Q: What does r2SCAN+D3(BJ)-ATM give for Ti₂Pd₂Ag (P4/mbm)?
A: The E_f is -0.37 eV per atom.

Task: estimate the MS-B86bl result for Sn₃Se₄ (C2/m) (remark: doubtful: it includes the strain energy of another functional's geometry).
Answer: E_f -0.30 eV per atom

Task: estimate the DFT-LDA result for ordered GaTe₀.₅S₀.₅ (C2/m) (remark: doubtful: it includes the strain energy of another functional's geometry).
Answer: E_f -0.48 eV per atom

Q: What does PET-OMat-S (machine-learned potential) give for NiAgCu2Al6 (Cm)?
A: The E_f is -0.25 eV per atom.

Task: estimate the DFT (r2SCAN) result for Sr₂Ca₂In₂N (I4₁/amd).
Answer: E_f -0.71 eV per atom

Q: What does DFT (PBEsol) give for Rh₄Cu (R3̄m)?
A: The E_f is 0.03 eV per atom.

Measurements on GdGa2 (P6/mmm) find a formation enthalpy of -218.4 kJ/mol (high-temperature direct synthesis calorimetry).
Q: What does DFT (r2SCAN) give for GdGa₂ (P6/mmm)?
A: The E_f is -0.74 eV per atom.

Task: estimate the MACE-MPA-0 (machine-learned potential) result for La4Zn4Si3Ge (C2).
Answer: E_f -0.65 eV per atom